Compound, Symmetry, Method, Average volume per atom [Å3/atom], observed
scheelite-type ZrSiO4, -, rigid-ion Morse (force field), 9.9, volume = 10.09 Å³/atom (diffraction)
NbTaSc2O8, #3, DFT-PBEsol, 11.5, -
Zn2Cd3S5, #8, Stillinger-Weber (force field), 22.7, -
CdPt3, Pm-3m, SevenNet-l3i5 (machine-learned potential), 16.6, -
MoWS3Se, #8, rev-vdW-DF2, 18.6, -
NaCl-type LiI, -, DFT-PBEsol, 25.7, volume = 27.00 Å³/atom (diffraction)
SnSiO4, #20, DFT-PBEsol, 16.3, -
alpha-cristobalite SiO2, -, non-SCC DFTB (tight binding), 13.5, "volume = 14.40 Å³/atom (338 K, diffraction)"
Pd2CoTi3Ge3, #38, SevenNet-l3i5 (machine-learned potential), 15.1, -
CaCdMgO3, #12, DFT-PBEsol, 14.1, -
alpha-NaS, P-62m, PET-OMAD-S (machine-learned potential), 22.2, NaS (R-3m): volume = 26.23 Å³/atom (diffraction)
InBAsP, #31, DFT-PBEsol, 18.7, -
zinc-blende CuI, -, optB88-vdW, 28.9, volume = 27.74 Å³/atom (diffraction)
NaGaTe2, I-42d, DFT-PBEsol, 33.0, -
InAlSb2, #115, PET-OMAD-S (machine-learned potential), 31.7, -
CsCl-type KI, -, PET-MAD-S 1.6+D3(BJ) (machine-learned potential), 37.9, KI (Fm-3m): volume = 43.78 Å³/atom (diffraction)